Curie-Weiss temperature, by material and method

### yavapaiite-type BaMo(PO4)2
| source | value | notes |
|---|---|---|
| r2SCAN linear response | -11 K | calculated |
| r2SCAN+U | -28 K | calculated |
| expt. | -111 K | give or take 11, from the magnetic susceptibility, on a polycrystal |

### ammonium cobalt Tutton salt ((NH4)2Co(SO4)2·6H2O)
| source | value | notes |
|---|---|---|
| r2SCAN+U+rVV10 | 0.026 K | calculated |
| expt. | -22 K | magnetic susceptibility |

### NiCrO4 (Cmcm)
| source | value | notes |
|---|---|---|
| r2SCAN+U | -16 K | calculated |
| expt. | -105 K | orthorhombic |

### Ba2YRuO6 (Fm-3m)
| source | value | notes |
|---|---|---|
| r²SCAN | -265 K | calculated |
| expt. | -571 K | - |

### MnCl2·2H2O (C2/m)
| source | value | notes |
|---|---|---|
| r2SCAN+U+rVV10 | -14 K | calculated |
| expt. | -7.5 K | monoclinic |

### spinel CdCr2O4
| source | value | notes |
|---|---|---|
| r2SCAN+U | 35 K | calculated |
| expt. | -70 K | spinel |
| expt. | -83 K | spinel |

### cubic perovskite KVF3
| source | value | notes |
|---|---|---|
| r2SCAN+U | -142 K | calculated |
| r2SCAN+U+rVV10 fit to orders | -153 K | calculated |
| r2SCAN linear response | -191 K | calculated |
| expt. | -220 K | cubic perovskite, magnetic susceptibility |

### Y-211 (BaY2CuO5)
| source | value | notes |
|---|---|---|
| r2SCAN+U | -25 K | calculated |
| expt. | -38 K | green phase, earlier determination, static magnetic susceptibility |